Calculated properties

## ZrMnIrGe (F-43m)
HSE06 results
calculated smallest direct gap: 1.800 eV
shear modulus (Hill average): 105.8 GPa
Young's modulus (Hill average): 272.5 GPa
elastic constant C11: 351.1 GPa
elastic constant C12: 145.3 GPa
elastic constant C44: 107.8 GPa

## α-CF4 (C2/c)
HSE06+D3 results
calculated smallest direct gap: 11.86 eV

## SnPSe (Pnna), biaxially strained by -2% in the (001) plane
N12-SX results
calculated smallest direct gap: 2.342 eV

## NaNCO (R3m), biaxially strained by +1.2% in the (0001) plane
HSE06 results
calculated smallest direct gap: 6.036 eV

## C2H5N11O2 (P-1), at 4.5 GPa
HSE06+D3 results
calculated smallest direct gap: 2.998 eV

## CsRb2CdF5 (Immm)
HSE06 results
calculated smallest direct gap: 6.506 eV
median energy of the optical transitions: 16.19 eV

## ordered Ba0.5Sr0.5Se0.75Te0.25 (Pmmm), biaxially strained by -1% in the (001) plane
HSE06 results
calculated smallest direct gap: 2.562 eV
energy relative to the unstrained cell: 1.719 meV/atom
mean in-plane stress, positive in tension: -0.770 GPa

## InGa4Al2P7 (R3m)
r2SCAN results
calculated smallest direct gap: 1.723 eV

## α-tetrathiafulvalene (C6H4S4) (P21/c), at 6 GPa
r2SCAN+D4 results
calculated smallest direct gap: 0.896 eV

## SrPdBr6 (R-3)
DD-PBE0 results
calculated smallest direct gap: 2.016 eV

## CdZn3Se4 (I-42m)
PBEsol results
calculated smallest direct gap: 0.976 eV
observed: CdZn3Se4 (alloy, F-43m): band gap 2.46 eV (film, 15 K, photoluminescence)

## β-GaS, under +6.75% shear between [11-20] and [1-100]
LDA results
calculated smallest direct gap: 1.595 eV
observed: unstrained GaS (P63/mmc): smallest direct gap 2.79 eV (powder, diffuse reflectance)

## Hg2SiTe4 (I-42m)
DD-r2SCANH results
calculated smallest direct gap: 1.440 eV

## ordered Lu2Si1.5Ge0.5O7 (R-3m)
HSE06 results
calculated smallest direct gap: 6.885 eV

## B2 CaO
HISS+SOC results
calculated smallest direct gap: 5.757 eV
hole mass (harmonic mean over directions): 0.742 m_e
observed: CaO (phase not stated): smallest direct gap 6.88 eV (2 K, at X)

## SnZnSe2 (P63mc)
LDA results
calculated smallest direct gap: 0.732 eV

## corundum-type In2S3, uniaxial strain ε = -0.75% along [0001]
LDA results
calculated smallest direct gap: 0.507 eV
observed: unstrained In2S3 (β, tetragonal, spinel type, I41/amd): smallest direct gap 2.03 eV

## Cd2Hg3ZnS6 (P3m1)
B1WC results
calculated smallest direct gap: 1.153 eV

## C5H4Cl2OS2 (C2/c)
DD-r2SCANH+SOC results
calculated smallest direct gap: 5.445 eV

## Ag2PbS3 (Cmc21)
Hartree-Fock results
calculated smallest direct gap: 6.234 eV

## La2SiO5 (C2/c), biaxially strained by -1.5% in the (001) plane
PBEsol results
calculated smallest direct gap: 4.042 eV

## Rb2PbCl4 (C2/m)
PBE0 results
calculated smallest direct gap: 5.184 eV

## MgB4 (Pnma), biaxially strained by +1.2% in the (001) plane
PBEsol results
calculated smallest direct gap: 0.640 eV

## Zn3S2Se (P63mc), at 6 GPa
PBEsol results
calculated smallest direct gap: 1.829 eV